| formula | space group | system | functional | remark | result | lab value |
|---|---|---|---|---|---|---|
| BaNiGe3 | I4mm, no. 107 | - | SOGGA11 | - | volume per atom 21.1 A^3/atom | - |
| FeS | P63/mmc | - | LAK | - | E_form 0.03 eV/atom | FeS (troilite, P-62c): formation enthalpy -100 kJ/mol (298.15 K) |
| Pt5Cu | P4/mmm, no. 123 | - | r2SCAN | - | cell parameter a 2.764 Å; c 11.53 Å; ρ 19.59 g cm⁻³; average nearest-neighbor distance 2.702 Å | - |
| Ta11Cr | Cmmm | - | PBEsol | - | volume per atom 17.1 A^3/atom | - |
| ScFeNiGe2 | I-4m2, no. 119 | - | OFR2 | doubtful: it includes the strain energy of another functional's geometry | E_form -0.47 eV/atom | - |
| PdCo2NiGe4 | Pm, no. 6 | - | MACE-MPA-0 (machine-learned potential) | - | E_form -0.29 eV/atom | - |
| NbW2CoAl2 | Pmma, no. 51 | - | LDA | - | N(E) within ~0.4 eV of E_F 0.804 states/eV per atom | - |
| SnS2O8 | C2/m, no. 12 | - | HSE06 | - | calculated energy band gap 4.87 eV | - |
| Cs2LiCrH6 | P-3m1, no. 164 | - | PBEsol | - | E_form -0.24 eV/atom | - |
| rock-salt InP | Fm-3m | - | rSCAN | - | volume per atom 20.7 A^3/atom | InP (F-43m): volume 25.41 Å³/atom (diffraction) |
| C26H12Br4FeO2S12 | C2/c, no. 15 | biaxially strained by -1% in the (001) plane | r²SCAN+D3(BJ) | - | magnetic moment per atom 0.09 μB per atom | - |
| Y3Rh2PtIn3 | P-62m, no. 189 | - | PBEsol | - | E_form -0.83 eV/atom | - |
| chalcopyrite copper indium telluride | - | biaxially strained by -2% in the (001) plane | CHGNet 0.3.0 (machine-learned potential) | - | volume per atom 31.1 A^3/atom | unstrained CuInTe2 (I-42d): volume 29.33 Å³/atom (diffraction) |
| Nb3Si5C8 | P3m1, no. 156 | at a pressure of 8 GPa | TASK | - | N(E) within ~0.4 eV of E_F 0.303 states/eV per atom | - |
| Sc4P2Se3 | C2/m, no. 12 | - | SevenNet-0 (machine-learned potential) | - | lowest zone-center optical phonon frequency (negative if imaginary) 83.35 cm-1 | - |
| Mo3W5 | Im-3m | - | r2SCAN | - | ρ 15.85 g cm⁻³; average nearest-neighbor distance 2.739 Å; cell parameter a 6.325 Å; average distance from the Mo site to its 8 nearest neighbors 2.739 Å | - |
| lanthanum cobaltite (LaCoO3) | Imma, no. 74 | - | HSE06 | - | maximum site-projected spin moment 0.040 μ_B | - |
| UFe2Ge2 | I4/mmm, no. 139 | +2% [001] uniaxial strain | LDA | - | magnetic moment per atom 0.14 μB per atom | - |
| Zr6CuTe2 | P-62m, no. 189 | - | SG4 | - | E_form -0.60 eV/atom | - |
| KCdFBrCl | Cm, no. 8 | - | PBEsol | - | calculated energy band gap 3.45 eV | - |
| Cd5Be2STe6 | Cm, no. 8 | - | PBEsol | - | calculated minimum direct energy gap 0.935 eV | - |
| Ti4CrMoPt2 | P4/mmm, no. 123 | - | r2SCAN | doubtful: the cells may be in different spin or electronic states, so their differences needn't come from the stated change | B_0 195 GPa | - |
| sulfur hexafluoride (SF6) | Im-3m, no. 229 | at a pressure of 6 GPa | rev-vdW-DF2 | doubtful | directional harmonic mean hole mass ⟨1/m_h*⟩⁻¹ 4.675 m_e | - |
| Pt4CuZn3 | I4/mmm, no. 139 | - | r2SCAN | - | E_form -0.53 eV/atom | - |